{"compound": "SrLaCl₅(100) surface", "space_group": "C2/c, monoclinic", "method": "r2SCAN", "valence band maximum below the vacuum level [eV]": 7.38}
{"compound": "hexagonal Ga2S3", "space_group": "P61", "experimental value": "Ga2S3 (Cc): volume = 21.34 Å³/atom (294 K, diffraction)", "method": "r2SCAN", "cell volume per atom [A^3/atom]": 22.0}
{"compound": "Pb3(BO3)2", "space_group": "P-1", "method": "G0W0 with spin-orbit coupling", "calculated electronic band gap [eV]": 3.71}
{"compound": "BaCuTe₂", "space_group": "P2₁/c, monoclinic", "method": "r2SCANh", "net magnetization [Bohr magnetons per atom]": 0.00}
{"compound": "CrIrO4", "space_group": "Cmmm", "method": "r2SCAN+U", "remark": "the magnetic order is undecided", "net magnetization [Bohr magnetons per atom]": 0.27}
{"compound": "Li5Sr2Pd5", "space_group": "Pmmm", "method": "MS2", "formation energy from the elements [eV atom⁻¹]": -0.37}
{"compound": "perovskite CdVO₃", "method": "r2SCAN+U", "net magnetization [Bohr magnetons per atom]": 0.00}
{"compound": "NaCuHf₂Se₅", "space_group": "Cmcm, orthorhombic", "system": "neutral point defect V_Hf, at the Hf-rich extreme", "method": "r2SCAN+rVV10", "formation energy E_f [eV]": 6.52}
{"compound": "Zn₂SiO₄", "space_group": "Pbca, orthorhombic", "system": "point defect Sᵢ", "method": "the study of a defect in DD-RSH-CAM (with r2SCAN's lattice and size correction)", "DD-RSH-CAM donor ionization energy [eV]": 3.03, "DD-RSH-CAM acceptor transition level of the defect relative to the valence band maximum [eV]": 5.84, "distance of the deepest charge transition level from the closer band edge, calculated with DD-RSH-CAM [eV]": 3.06}
{"compound": "Ag₈Cd₃HfGe₄Te₁₂Se₄(401̄) surface", "space_group": "Cm, monoclinic", "method": "r2SCAN+rVV10", "E_surf [J m-2]": 0.36}
{"compound": "Ca₇AgPd₈Te₈O₄₈", "space_group": "P1̄, triclinic", "method": "r2SCANh", "calculated electronic band gap [eV]": 1.15}
{"compound": "La₆Ir₃Ag", "space_group": "P2₁/m, monoclinic", "system": "neutral point defect V_Ir, at the Ir-rich extreme", "method": "r2SCAN", "formation energy E_f [eV]": 2.06}